FeSnF6 (R-3): calculated and measured properties

### Lattice constant c
| source | value | notes |
|---|---|---|
| r²SCAN | 14.08 Å | calculated |
| measured | 14.06 Å | powder, uncertain last digit |
| measured | 14.063 Å | diffraction |

### Lattice constant a
| source | value | notes |
|---|---|---|
| r²SCAN | 5.202 Å | calculated |
| measured | 5.27 Å | powder |

### Volume
| source | value | notes |
|---|---|---|
| PBEsol | 14.23 Å³/atom | calculated |
| vdW-DF | 13.66 Å³/atom | calculated |
| PBE | 15.31 Å³/atom | calculated |
| PET-OMat-S (machine-learned potential) | 15.14 Å³/atom | calculated |
| r²SCAN | 13.74 Å³/atom | calculated |
| r2SCAN+rVV10 | 13.04 Å³/atom | calculated |
| measured | 14.09 Å³/atom | diffraction |